Simulation summary

1. Mg3MnAu4 (#123): r²SCAN with spin–orbit coupling orbital moments (spins along c, Mn) -0.009 μB, orbital moments (spins along a, Mn) -0.019 μB
2. Cu2SiS3 (#36): GW (G₀W₀@r²SCAN) calculated band gap 2.48 eV [experiment: Cu2SiS3 (Cc): band gap = 2.56 eV (powder)]